First-principles data

Co4Au (space group I4/m), spins alternating (001) planes by DFT-PBEsol => density 12.68 g/cm3, nearest-neighbor distance averaged over all atoms 2.397 angstrom
Cu4ZrSnO6 (space group Cm) by DFT-PBEsol => average volume per atom 12.5 Å^3/atom
Lu₂Si₂Se₇ (space group No. 12) by MACE-MPA-0 (machine-learned potential) => average volume per atom 28.5 Å^3/atom
Cd₂Pb₂SeTe₃ (space group No. 42), cell parameters taken from Cd₂Hg₂SeTe₃ by DFT-PBEsol => electronic DOS in a window of about ±0.2 eV centered on the Fermi energy 0.259 states/eV per atom
intermetallic SrPdSn₂ (space group No. 62) by PET-OMAD-S (machine-learned potential) => average volume per atom 24.2 Å^3/atom
MgHgCdSe3 (space group P3m1) by DFT (LDA) => average volume per atom 27.2 Å^3/atom
InS (space group Pnnm), +1.5% uniaxial strain along [001], other dimensions held by DFT-HSE06 => nearest-neighbor distance averaged over all atoms 2.516 angstrom, shortest In–neighbor distance in the first coordination shell 2.516 angstrom, distance from In to its farthest first-shell neighbor 2.808 angstrom
Fe7Pt (space group Pmmm) by rVV10 => magnetization M 2.28 μ_B/atom
Ge (space group No. 223) by OFR2 => average volume per atom 18.8 Å^3/atom; vs measured: Ge (Fd-3m): volume = 22.64 Å³/atom (298 K, diffraction)
intermetallic PdAl₃Bi₃ (space group No. 107) by DFT-HSE06 => calculated band gap 0.00 eV
AuNCO (space group Pm) by DFT (LDA) (remark: doubtful: it relaxed to a cell whose proportions differ from the given one's by over 8%) => formation energy per atom 0.44 eV/atom
intermetallic Pt₂Al₃ (space group No. 194) by r2SCAN-L => electronic DOS in a window of about ±0.2 eV centered on the Fermi energy 0.416 states/eV per atom
Na4BaAs2 (space group R-3m), +1% biaxial strain in the (10-10) plane by HSE12 => calculated band gap 1.34 eV
cinnabar-type HgTe, [0001] axis strained uniaxially by -2.4% by DFT-r2SCAN => E_onset (α = 10 μm⁻¹) 1.905 eV, reflectance at 589 nm 50.29 %, refractive index at 589 nm 5.398, extinction coefficient κ (λ = 589 nm) 1.582, refractive index at 193 nm 1.092, extinction coefficient κ (λ = 193 nm) 1.582; vs measured: unstrained HgTe (F-43m): refractive index = 3.7
SbSe₂ (space group No. 166) by r2SCAN+D3(BJ) => average volume per atom 26.7 Å^3/atom
CaPdAlGe (calcium palladium aluminum germanide) (space group No. 160) by PET-MAD-S 1.6 (machine-learned potential) => Voigt–Reuss–Hill shear modulus 33.52 GPa, Hill Young's modulus EH 86.68 GPa, C11 142.0 GPa, C12 69.48 GPa, C13 34.87 GPa, C33 92.48 GPa